Computed values

crystal & space group & system & theory & remark & computed band gap E_g [eV] & experiment \\
\hline
SnSb2Se2Te2 & Cm & - & DFT-HSE06 & - & 0.00 & - \\
ZrSnS4 & P2/m & - & r2SCAN+rVV10 & - & 0.00 & - \\
C1b MnPtSb & - & (110)-oriented surface, t_film = 6.6 Å & DFT-PBEsol & - & 0.00 & - \\
Au & - & slab cut parallel to the (311) plane, approximately 9 Å thick, with Al on the outermost Au sites & DFT-PBE & - & 0.00 & - \\
TiCo3 & - & slab cut parallel to the (111) plane, approximately 8 Å thick, with Pt on the outermost Co sites & DFT (LDA) & - & 0.00 & - \\
Al3GaP4 & P-43m & - & revPBE & - & 1.73 & - \\
Li4PH & I41/a & (001)-oriented surface, t_film = 12.1 Å & WC & - & 1.32 & - \\
bcc Nb & - & (111)-oriented surface, t_film = 13.2 Å & DFT-PBEsol & - & 0.00 & bulk Nb (Im-3m): band gap = 0 eV (a metal, no gap) \\
Sn2S3Se & Cm & 2D sheet, N = 2 layers & HSE06@PBE & - & 1.73 & - \\
CsH2PO4 & P21/m & - & AM05 & - & 5.42 & - \\
diamond cubic Si & - & - & DFT-HSE06 & - & 1.18 & band gap = 1.14 eV (undoped) \\
Cd2SeTe & P3m1 & (11-20) surface, 4.4 Å film & HSE06@PBE & - & 2.95 & - \\
BaHfCCl & R3m & - & DFT-PBEsol & - & 0.00 & - \\
SnSiO4 & C2221 & - & PBE0 & - & 5.58 & - \\
LuNbO4 & P2/c & - & PBE0@PBE & - & 6.14 & - \\
Li & - & slab cut parallel to the (0001) plane, approximately 10 Å thick, with Sc on the outermost Li sites & DFT-r2SCAN & - & 0.00 & - \\
ZrTiSi4 & P21/m & (010) surface, 7.3 Å film & DFT-PBE & - & 0.00 & - \\
Na2AuSb & Cmcm & - & DFT-PBE & - & 0.31 & - \\
SiGeO4 & C2221 & (110) surface, 10.0 Å film & DFT-PBEsol & doubtful: the cells may differ in a second way, such as a distortion that only some of them made, so their differences needn't come from the stated change & 3.60 & - \\
WMoGeSi3 & Amm2 & (010)-oriented surface, t_film = 4.6 Å & DFT-PBE & - & 0.00 & - \\
BiSb3Se2Te4 & Cm & - & r2SCAN+D3(BJ) & doubtful: the gap is so narrow that the bands may be crossed or inverted & 0.06 & - \\
rock-salt SrTe & Fm-3m & (110) surface, 11.9 Å film & HSE06+D3(BJ) & - & 2.17 & bulk SrTe (Fm-3m): smallest direct gap = 3.6 eV (optical spectroscopy) \\
Mo4TeS3Se4 & - & 2D sheet & HSE06@PBE & - & 1.88 & - \\
zinc-blende SiGe & F-43m & (110)-oriented surface, 15.7-Å-thick slab passivated with hydrogen & GLLB-SC & - & 1.40 & Si0.5Ge0.5 (alloy, amorphous): optical gap = 1.45 eV (film, hydrogenated a-Si,Ge:H, about 50 at.% Ge, glow discharge, Tauc plot) \\
Sn2PbO4 & P42/mbc & - & DFT-HSE06 & - & 0.94 & - \\
WMoTe4 & Pm & 2D sheet, N = 2 layers & PBE+D3(BJ) & - & 0.00 & - \\
W4Co4B2AsP & Pm & - & TPSS & - & 0.00 & - \\
CdCl2-type CdBr2 & R-3m & sheet, 3 layers & PBE+D3(BJ) & - & 2.96 & bulk CdBr2 (R-3m): band gap = 4.47 eV \\
HfSnO4 & P-421m & - & HSE06@PBE & - & 4.06 & - \\
Sb2Te3 & R-3m & 2D sheet, layer count 1 & DFT-HSE06 & - & 1.02 & bulk Sb2Te3 (rhombohedral, R-3m): band gap = 0.3 eV \\
YScN2 & - & slab cut parallel to the (110) plane, roughly 10 Å in thickness, corresponding to a {100} face of the cubic parent & PW91 & - & 0.16 & - \\
wurtzite AlN & - & - & HSE06@PBE & - & 5.54 & band gap = 6.2 eV (2H, direct) \\